| Compound | Symmetry | Case | Theory | Result | lab value |
|---|---|---|---|---|---|
| Ru | - | - | SevenNet-0 (machine-learned potential) | volume 14.0 Å³/atom | volume = 13.55 Å³/atom (diffraction) |
| beta-ZrMo<sub>2</sub>O<sub>8</sub> | - | +2% [100] uniaxial strain | HSE06@PBE | calculated smallest direct gap 4.684 eV | - |
| GaTe | - | two-dimensional crystal, isotropic in-plane strain of -1.2% | DFT-PBE | energy relative to the unstrained cell 2.386 meV/atom; mean in-plane stress, positive in tension -0.884 N/m | - |
| CdGa2S4 | Fd-3m | -1.2% uniaxial strain along [001] | DFT-PBEsol | volume 19.9 Å³/atom | unstrained CdGa2S4 (I-4): volume = 22.37 Å³/atom (diffraction) |
| Pb3SeO6 | Cmcm | - | LAK | mean electron effective mass 0.62 m_e | - |
| Li<sub>2</sub>F | P-3m1 | +1.6% strain along [11-20], no Poisson relaxation | DFT-PBEsol | calculated band gap 0.00 eV | - |
| SrCaRu<sub>2</sub>O<sub>6</sub> | I-42m | under biaxial strain of -2.4% in the (001) plane | DFT-r2SCAN | strain normal to the (001) plane 1.950 % | - |
| MoSeTe | P-6m2 | (0001) biaxial strain, ε<sub>∥</sub> = -4.5%, ε<sub>⊥</sub> = 0 | HSE06@PBE | calculated band gap 0.58 eV | - |